First-principles data

Al2InN6Sc3 (space group P3m1); SevenNet-0 (machine-learned potential); volume per atom 13.5 Å³ per atom
Hg3InNa8Pb4 (space group P-6m2); LDA; volume per atom 26.3 Å³ per atom
InP2Tl (space group R3m); PBE; volume per atom 27.5 Å³ per atom
Al2LiRh (space group Fm-3m); PET-OMat-S (machine-learned potential); volume per atom 13.7 Å³ per atom [measured: volume 13.35 Å³/atom (diffraction)]
La2MnHfO6 (space group P4/mmm), at 3 GPa; MACE-MPA-0 (machine-learned potential); volume per atom 13.3 Å³ per atom
Mo3NbTe8 (space group P-6m2); rev-vdW-DF2; volume per atom 25.6 Å³ per atom
PdAg5Sn2 (space group Pmm2), +1% biaxial strain in the (100) plane; PBE; volume per atom 19.0 Å³ per atom
EuZn2CSe (space group P3m1), -3% biaxial strain in the (0001) plane; MACE-MPA-0 (machine-learned potential); volume per atom 17.3 Å³ per atom